AM05 gives chalcopyrite AgAlS2 a calculated bandgap energy of 1.9 eV. In the lab, it shows a band gap of 3.13 eV (single crystal, room-temperature gap).

HSE06 gives MgGa2Se2Te2 [C2] a calculated bandgap energy of 2.4 eV.